According to optB88-vdW, C15 NaPt2 has a formation energy from the elements of -0.37 eV atom⁻¹.
At the PBEsol+SOC level, lanthanum iridium cobalt oxide (LaIrCoO6) (P312, No. 149) (remark: doubtful) shows a net magnetization of 0.20 μB/atom.
According to HSE06 hybrid DFT, CsHO (Cmc21) (+3% biaxial strain in the (001) plane) has a cell volume per atom of 20.1 A^3/atom.
At the GFN1-xTB (tight binding) level, Cu2HgBrCl2I (P1, No. 1) shows a conduction-band effective mass of 0.31 m0.
At the r2SCAN meta-GGA level, Cs2CoS2F (P-3m1) shows a conduction-band effective mass of 1.03 m0.
At the PBEsol+SOC level, Mn3Ga2Al intermetallic (Cmmm, No. 65) (+4.5% shear strain between [010] and [001]) shows an average DOS within approximately ±0.2 eV of the Fermi level of 0.530 states/eV per atom, a largest local magnetic moment (spin contribution) of 2.553 Bohr magnetons and a maximum on-site orbital magnetic moment (absolute value) of 0.023 Bohr magnetons.
According to SevenNet-0 (machine-learned potential), ZnH4O2Br2 (C2/m, No. 12) (remark: doubtful: it relaxed to a cell whose proportions differ from the given one's by over 8%) has a formation energy from the elements of -1.03 eV atom⁻¹. Experiment gives ZnH4O2Br2 (phase not stated) a formation enthalpy of -224 kcal/mol, or -1.079 eV/atom (298.15 K).
At the HSE06 hybrid DFT level, Be4Te3O (P-43m, No. 215) (remark: doubtful: it includes the strain energy of another functional's geometry) shows a mixing energy relative to BeTe and BeO in the F-43m structure of 430.5 meV/atom.
According to r2SCAN meta-GGA, platinum palladium silicide (PtPdSi4) (P4/mmm, No. 123) has a lattice parameter a of 4.066 Å, a c lattice constant of 5.799 Å, a ρ of 7.167 g/cc, an avg. NN distance rNN of 2.494 Å, a shortest Si–neighbor distance in the first coordination shell of 2.493 Å and a maximum first-shell Si–neighbour separation r_max of 2.914 Å.
According to r2SCAN meta-GGA, CuAuZnGeSe4 (I-4) (on the lattice of CuAuZnGeS4) has a softest optical mode frequency at q = 0 (negative if unstable) of -36.08 1/cm.
According to r2SCAN meta-GGA, francium rubidium hydride (Fr2RbH3) (I4/mmm, No. 139) (-1% biaxial strain in the (100) plane) has a calculated energy gap of 2.52 eV.
At the HSE06 hybrid DFT level, rubidium gold iodide (Rb2AuI) (Cmcm, No. 63) shows a cell volume per atom of 45.3 A^3/atom.
At the r2SCAN meta-GGA level, BaMgAsF (P4/nmm, No. 129) shows a cell volume per atom of 23.2 A^3/atom.
According to HSE06 hybrid DFT, CaPtZnAl2 intermetallic (I4mm, No. 107) has a softest optical mode frequency at q = 0 (negative if unstable) of 96.08 1/cm.
At the r2SCAN+SOC level, Ga6P3NSb2 (Cm, No. 8) shows a calculated energy gap of 0.00 eV.
According to r2SCAN meta-GGA, Cu2CdPbO2Te2 (Fmm2, No. 42) (at 2 GPa) has a softest optical mode frequency at q = 0 (negative if unstable) of 33.82 1/cm.
At the N12 level, Sc2Au3In2 (R-3m) shows an average DOS within approximately ±0.2 eV of the Fermi level of 0.576 states/eV per atom.
At the r2SCAN+SOC level, LuTaC2 (R-3m) shows a formation energy from the elements of -0.82 eV atom⁻¹.
According to r2SCAN meta-GGA, V3Zn4 intermetallic (P6/mmm, No. 191) has a ρ of 6.943 g/cc, an avg. NN distance rNN of 2.528 Å, a lattice parameter a of 4.822 Å, a c lattice constant of 4.921 Å and an average Zn-site bond length (first coordination sphere) of 2.863 Å.
According to HSE06+D3(BJ), Sc2GeSe4 (R-3m, No. 166) has a calculated energy gap of 0.00 eV.
According to GGA-PBEsol, Mg2Hg3Te5 (I-4m2) (remark: doubtful: the gap is so narrow that the bands may be inverted) has a conduction-band effective mass of 0.04 m0.
According to GGA-PBEsol, MoTiAl2 intermetallic (P4/mmm, No. 123) (remark: doubtful: differences from other cells or methods may come from unequal k-meshes, smearings or other settings) has a softest optical mode frequency at q = 0 (negative if unstable) of 216.6 1/cm.
At the GGA-PBEsol level, TaPt intermetallic (P4/nmm, No. 129) shows a Drude plasma frequency for light polarized along c of 4.085 eV, a directionally averaged resistivity–mean free path product of 11.97 10⁻¹⁶ Ω m², an in-plane ρλ product of 10.12 10⁻¹⁶ Ω m², a (ρλ)_c of 18.86 10⁻¹⁶ Ω m², an energy per atom referenced to the P4/mmm structure of 50.05 meV/atom and a Poisson's ratio (Voigt–Reuss–Hill average) of 0.343.
According to HSE06 hybrid DFT, Fe2NiSi (Imm2) has a cell volume per atom of 11.3 A^3/atom.
According to PET-MAD-S 1.6+D3(BJ) (machine-learned potential), Be2Cl3I (Cm, No. 8) has an incompressibility of 11 GPa.
At the HISS level, ZrNi4Au intermetallic (F-43m, No. 216) shows a cell volume per atom of 12.8 A^3/atom.
According to SCAN+rVV10, Al4NAs2P (P3m1, No. 156) has a cell volume per atom of 18.7 A^3/atom.
According to HSE12s, Al4As3Sb (Amm2) has a calculated minimum direct band gap of 1.449 eV.
According to GGA-PBEsol, NaCl-type cadmium sulfide (+4.5% uniaxial strain along [001], other dimensions held) (remark: without LO-TO splitting) has a maximum zone-center phonon frequency (no LO-TO splitting) of 146 1/cm. When CdS (F-43m) is measured, the highest zone-centre phonon is 246 cm⁻¹ (film, 4.1 nm, 100 K, in situ resonant Raman).
According to GGA-PBEsol, Sr6Ir3Zn2Cd intermetallic (Cm, No. 8) has a formation energy from the elements of -0.21 eV atom⁻¹.
At the DFT-LDA level, gallium aluminum phosphide (GaAl2P3) (Immm, No. 71) shows a cell volume per atom of 15.9 A^3/atom.
According to GGA-PBEsol, SrCd2Ge2 (I4/mmm) has a formation energy from the elements of -0.34 eV atom⁻¹.